First-principles data

Experimentally, PbS (Fm-3m) has a density of 7.5 g/cm³ (cubic) and a = 5.93 Å (rock salt, 298 K). When rock-salt lead(II) sulfide (Pmmn before relaxation) is calculated with DFT-PBEsol, the density is 7.727 g/cm³, the mean distance to the nearest neighbour is 2.951 Å, the lattice constant a is 5.903 Å and the shortest distance from Pb to another atom is 2.951 Å. When WAlN$_2$ (tungsten aluminum nitride) (No. 25) is calculated with DFT (LDA), the density is 10.57 g/cm³, the mean distance to the nearest neighbour is 2.108 Å, the lattice constant a is 2.710 Å, the lattice constant b is 2.811 Å, the lattice constant c is 4.921 Å and the mean distance from the Al site to its 6 nearest neighbours is 2.110 Å. Experiment gives CrSi (B20, P213) a density of 5.38 g/cm³. We ran DFT-PBE on chromium monosilicide (No. 216) and found that its density is 3.243 g/cm³, its mean distance to the nearest neighbour is 2.370 Å, its lattice constant a is 5.474 Å and its shortest distance from Cr to another atom is 2.370 Å. When Hg$_2$ZnS$_3$ (mercury zinc sulfide) (No. 119) is calculated with DFT-PBEsol, the density is 6.700 g/cm³, the mean distance to the nearest neighbour is 2.443 Å, the lattice constant a is 4.010 Å, the lattice constant c is 17.35 Å and the mean distance from the S site to its 4 nearest neighbours is 2.475 Å. When Ag (phase not stated) is measured, the density is 10.5 g/cm³ (293 K, cubic). We ran DFT-PBE on silver (No. 229) and found that its density is 9.948 g/cm³ and its lattice constant a is 3.302 Å. We ran DFT-PBEsol on ScBi$_2$GaO$_6$ (scandium bismuth gallium oxide) (No. 146) and found that its density is 8.179 g/cm³, its mean distance to the nearest neighbour is 2.059 Å, its lattice constant a is 5.616 Å, its lattice constant c is 14.02 Å and its mean distance from the Ga site to its 6 nearest neighbours is 2.011 Å. We ran DFT-PBE on intermetallic MnFePtPd (No. 47) (remark: not the ground state) and found that its density is 11.85 g/cm³, its mean distance to the nearest neighbour is 2.692 Å, its lattice constant a is 3.650 Å, its lattice constant b is 3.959 Å, its lattice constant c is 3.997 Å and its mean distance from the Pd site to its 12 nearest neighbours is 2.737 Å. We ran rev-vdW-DF2 on MoTaSe$_4$ (molybdenum tantalum selenide) (No. 187) and found that its density is 7.706 g/cm³, its mean distance to the nearest neighbour is 2.573 Å, its lattice constant a is 3.377 Å, its lattice constant c is 12.93 Å and its mean distance from the Ta site to its 6 nearest neighbours is 2.592 Å. Experiment gives unstrained W (bcc, Im-3m) a density of 19.27 g/cm³. When body-centered cubic tungsten (biaxially strained by -1% in the (110) plane) is calculated with DFT-PBEsol, the density is 19.65 g/cm³, the mean distance to the nearest neighbour is 2.705 Å, the shortest distance from W to its first shell of neighbours is 2.705 Å, the longest distance from W to its first shell of neighbours is 2.740 Å and the strain normal to the (110) plane is 0.910 %. We ran DFT-PBE on ISb$_2$Se$_8$ (No. 97) and found that its density is 4.979 g/cm³, its mean distance to the nearest neighbour is 2.582 Å, its lattice constant a is 9.227 Å, its lattice constant c is 15.70 Å and its mean distance from the Sb site to its 8 nearest neighbours is 3.025 Å. We ran DFT-PBE on B2 CoGa (uniaxial strain ε = -1.2% along [110]) and found that its density is 8.952 g/cm³, its mean distance to the nearest neighbour is 2.488 Å, its shortest distance from Ga to its first shell of neighbours is 2.488 Å, its longest distance from Ga to its first shell of neighbours is 2.499 Å and its mean transverse strain is 0.483 %. We ran DFT-PBEsol on InAlSb$_2$ (indium aluminum antimonide) (No. 156) and found that its density is 5.069 g/cm³, its mean distance to the nearest neighbour is 2.702 Å, its lattice constant a is 4.455 Å, its lattice constant c is 7.343 Å and its mean distance from the Al site to its 4 nearest neighbours is 2.693 Å. Experimentally, MnO2 (pyrolusite, P42/mnm) has a density of 5.026 g/cm³ (given as specific gravity). We ran PBE+D3(BJ) on manganese dioxide (No. 141) (remark: not the ground state) and found that its density is 4.625 g/cm³, its mean distance to the nearest neighbour is 1.888 Å, its lattice constant a is 3.733 Å, its lattice constant c is 8.960 Å and its shortest distance from Mn to another atom is 1.888 Å. As measured, HfH2 (I4/mmm) has a density of 11.4 g/cm³. When fluorite HfH2 (Fm-3m) is calculated with DFT-PBE, the density is 11.41 g/cm³, the mean distance to the nearest neighbour is 2.043 Å, the lattice constant a is 4.719 Å and the mean distance from the Hf site to its 8 nearest neighbours is 2.043 Å. Experimentally, LaSe (Fm-3m) has a = 6.06 Å (diffraction). When rock-salt LaSe (Fm-3m) is calculated with DFT-PBEsol, the density is 6.634 g/cm³, the mean distance to the nearest neighbour is 3.010 Å, the lattice constant a is 6.020 Å and the mean distance from the Se site to its 6 nearest neighbours is 3.010 Å. Measurements on Ni3Al (Pm-3m) find a density of 7.41 g/cm³. When Ni3Al (P63/mmc) is calculated with DFT-PBEsol, the density is 7.723 g/cm³, the mean distance to the nearest neighbour is 2.472 Å, the lattice constant a is 5.005 Å, the lattice constant c is 4.025 Å and the mean distance from the Al site to its 12 nearest neighbours is 2.496 Å. When SnHf$_3$O$_8$ (tin hafnium oxide) (No. 65) is calculated with DFT-PBE, the density is 8.526 g/cm³, the mean distance to the nearest neighbour is 2.094 Å, the lattice constant a is 6.849 Å, the lattice constant b is 6.889 Å, the lattice constant c is 6.457 Å and the mean distance from the Hf site to its 6 nearest neighbours is 2.095 Å. When AlBN$_2$ (No. 156) is calculated with DFT-PBE, the density is 3.288 g/cm³, the mean distance to the nearest neighbour is 1.670 Å, the lattice constant a is 2.857 Å, the lattice constant c is 14.10 Å and the mean distance from the B site to its 4 nearest neighbours is 1.686 Å. When ClLiO$_6$Pt (No. 149) is calculated with DFT-PBE, the density is 5.590 g/cm³, the mean distance to the nearest neighbour is 1.843 Å, the lattice constant a is 4.924 Å, the lattice constant c is 4.717 Å and the mean distance from the Pt site to its 6 nearest neighbours is 1.982 Å. When In$_2$GaAl$_2$Sb$_5$ (indium gallium aluminum antimonide) (No. 160) is calculated with DFT-PBEsol, the density is 5.125 g/cm³, the mean distance to the nearest neighbour is 2.689 Å, the lattice constant a is 4.451 Å, the lattice constant c is 54.50 Å and the mean distance from the Sb site to its 4 nearest neighbours is 2.727 Å. When GeLuO$_8$SiTa (No. 119) is calculated with DFT-r2SCAN, the density is 7.159 g/cm³, the mean distance to the nearest neighbour is 1.765 Å, the lattice constant a is 6.678 Å, the lattice constant c is 6.081 Å and the mean distance from the Lu site to its 4 nearest neighbours is 2.163 Å. We ran DFT-PBEsol on O$_8$SiSn$_3$ (No. 12) and found that its density is 6.444 g/cm³, its mean distance to the nearest neighbour is 1.903 Å, its lattice constant a is 9.126 Å, its lattice constant b is 6.181 Å, its lattice constant c is 4.680 Å and its β of the conventional cell is 90.09 °. When TiHfSi$_4$ (titanium hafnium silicide) (No. 22) is calculated with DFT-PBE, the density is 6.131 g/cm³, the mean distance to the nearest neighbour is 2.595 Å, the lattice constant a is 4.944 Å, the lattice constant b is 8.479 Å, the lattice constant c is 8.754 Å and the mean distance from the Hf site to its 10 nearest neighbours is 2.758 Å. When ZrAuPb2 (P4/nmm) is calculated with DFT-PBEsol, the density is 12.80 g/cm³, the mean distance to the nearest neighbour is 3.023 Å, the lattice constant a is 4.435 Å, the lattice constant c is 9.267 Å and the mean distance from the Au site to its 12 nearest neighbours is 3.045 Å. In the lab, TaNi3 (Pmmn) shows a = 4.24, b = 5.1, c = 4.52 Å (diffraction, on the paper's own axes). When intermetallic TaNi$_3$ (No. 59) is calculated with DFT-r2SCAN, the density is 12.33 g/cm³, the mean distance to the nearest neighbour is 2.505 Å, the lattice constant a is 4.211 Å, the lattice constant b is 5.064 Å, the lattice constant c is 4.508 Å and the mean distance from the Ta site to its 12 nearest neighbours is 2.583 Å. We ran DFT-PBEsol on O$_7$ScSi$_2$Y (No. 12) (C2-ordered, unlike-pair fraction 67%) and found that its density is 3.755 g/cm³, its mean distance to the nearest neighbour is 1.731 Å, its lattice constant a is 10.38 Å, its lattice constant b is 8.657 Å, its lattice constant c is 6.695 Å and its β of the conventional cell is 117.4 °. We ran DFT-PBEsol on YSc$_3$AlN$_5$ (yttrium scandium aluminum nitride) (No. 160) and found that its density is 4.747 g/cm³, its mean distance to the nearest neighbour is 2.219 Å, its lattice constant a is 3.173 Å, its lattice constant c is 38.61 Å and its mean distance from the Al site to its 6 nearest neighbours is 2.145 Å. We ran rev-vdW-DF2 on CPb$_2$Si (No. 187) and found that its density is 6.828 g/cm³, its mean distance to the nearest neighbour is 2.761 Å, its lattice constant a is 4.833 Å, its lattice constant c is 5.465 Å and its mean distance from the Pb site to its 3 nearest neighbours is 2.771 Å. We ran DFT-PBE on AlAsPSb (No. 156) and found that its density is 3.710 g/cm³, its mean distance to the nearest neighbour is 2.513 Å, its lattice constant a is 3.914 Å, its lattice constant c is 8.593 Å and its mean distance from the Sb site to its 4 nearest neighbours is 2.994 Å. We ran PBE+D3(BJ) on Nb2Mo2Se7Te (Pm) and found that its density is 6.978 g/cm³, its mean distance to the nearest neighbour is 2.571 Å, its lattice constant a is 5.844 Å, its lattice constant b is 3.330 Å, its lattice constant c is 12.94 Å and its β of the conventional cell is 90.09 °. When intermetallic MgAl (No. 74) is calculated with DFT-PBE, the density is 2.198 g/cm³, the mean distance to the nearest neighbour is 2.991 Å, the lattice constant a is 6.109 Å, the lattice constant b is 8.482 Å and the lattice constant c is 5.982 Å. When SSe$_5$Sn$_3$ (No. 156) is calculated with PBE+D3(BJ), the density is 5.765 g/cm³, the mean distance to the nearest neighbour is 2.702 Å, the lattice constant a is 3.812 Å, the lattice constant c is 17.93 Å and the mean distance from the Sn site to its 6 nearest neighbours is 2.707 Å.